rock-salt SnTe (Fm-3m) by PBEsol, harmonic, on the crystal relaxed again in that (remark: without LO-TO splitting) -> maximum zone-center phonon frequency (no LO-TO splitting) 34 cm^-1; vs experiment: zone-centre TO phonon 3.2 meV (rock salt, 4 K)
rock-salt LiBr (Fm-3m) by PET-MAD, harmonic, on a structure that the potential relaxed and DFT didn't (remark: without LO-TO splitting) -> maximum zone-center phonon frequency (no LO-TO splitting) 158 cm^-1; vs experiment: LiBr (Fm-3m): highest zone-centre phonon 170 cm⁻¹ (film, far-infrared transmission)
1T-zirconium(IV) sulfide by r2SCAN0 (remark: without LO-TO splitting) -> maximum zone-center phonon frequency (no LO-TO splitting) 344 cm^-1; vs experiment: highest zone-centre phonon 335 cm⁻¹ (Raman at room temperature)
rock-salt KCl (Fm-3m) by r2SCAN0 (remark: without LO-TO splitting) -> maximum zone-center phonon frequency (no LO-TO splitting) 144 cm^-1; vs experiment: highest zone-centre phonon 145.4 cm⁻¹
stibnite (antimony(III) sulfide) by DFT (LDA) (remark: without LO-TO splitting) -> maximum zone-center phonon frequency (no LO-TO splitting) 323 cm^-1
spinel silver(I) molybdate by PET-OMAD, harmonic, on a structure that the potential relaxed and DFT didn't (remark: without LO-TO splitting) -> maximum zone-center phonon frequency (no LO-TO splitting) 834 cm^-1; vs experiment: highest zone-centre phonon 872 cm⁻¹ (powder, 295 K, micro-Raman)
1T-tin(IV) sulfide by HSEsol (remark: without LO-TO splitting) -> maximum zone-center phonon frequency (no LO-TO splitting) 357 cm^-1; vs experiment: highest zone-centre phonon 339 cm⁻¹ (single crystal, room-temperature far-infrared reflectivity)
galena (PbS) (Fm-3m) by HSEsol (remark: without LO-TO splitting) -> maximum zone-center phonon frequency (no LO-TO splitting) 59 cm^-1; vs experiment: highest zone-centre phonon 65.04 cm⁻¹ (300 K, zone-centre TO phonon)
tetragonal sodium tetrathiophosphate by PBE+D3 (remark: without LO-TO splitting) -> maximum zone-center phonon frequency (no LO-TO splitting) 549 cm^-1; vs experiment: highest zone-centre phonon 570 cm⁻¹ (powder, 100 K, Raman)
β-MnS (F-43m) by rVV10 (remark: without LO-TO splitting) -> maximum zone-center phonon frequency (no LO-TO splitting) 288 cm^-1; vs experiment: MnS (rock salt, Fm-3m): highest zone-centre phonon 185 cm⁻¹ (infrared reflectance)
monoclinic nickel(II) tungstate by RPBE (remark: without LO-TO splitting) -> maximum zone-center phonon frequency (no LO-TO splitting) 807 cm^-1; vs experiment: highest zone-centre phonon 887 cm⁻¹ (powder, Raman scattering)
tungsten(VI) oxytetrachloride (I4) by DFT-PBEsol (remark: without LO-TO splitting) -> maximum zone-center phonon frequency (no LO-TO splitting) 780 cm^-1